NaAlGe [P4/nmm] by PET-OMAD-S (machine-learned potential) => average volume per atom 21 Å³ per atom; vs experiment: volume 21.46 Å³/atom (diffraction)
In4Sb3N [P-43m] by TPSS => average volume per atom 30 Å³ per atom
Hf₂ZrCN [R3m] by SevenNet-0 (machine-learned potential) => average volume per atom 15 Å³ per atom
vacancy-ordered double perovskite cesium hexachloroplumbate(IV) by DFT (PBE) => average volume per atom 35 Å³ per atom; vs experiment: volume 31.38 Å³/atom (diffraction)
ordered MgGe₀.₅Si₀.₅N₂ [Pc] by SevenNet-0 (machine-learned potential) => average volume per atom 11 Å³ per atom
stishovite (silica) by optB88-vdW => average volume per atom 8 Å³ per atom; vs experiment: volume 7.76 Å³/atom (diffraction)
HfTiN [Pmn2₁] by DFT (PBE) => average volume per atom 14 Å³ per atom
ZrTaCN [R3m] by DFT (PBE) => average volume per atom 12 Å³ per atom
LaCuSb₂ [P4/nmm] by DFT (PBE) => average volume per atom 25 Å³ per atom
ordered AlP₀.₅As₀.₅ [Cm] by GFN1-xTB (tight binding) => average volume per atom 21 Å³ per atom
beta-quartz GeO2 [P6222] by PBE+D3 => average volume per atom 17 Å³ per atom; vs experiment: GeO2 (P42/mnm): volume 9.26 Å³/atom (diffraction)
Cd2ZnSSe2 [Cm] by PET-OMAD-S (machine-learned potential) => average volume per atom 25 Å³ per atom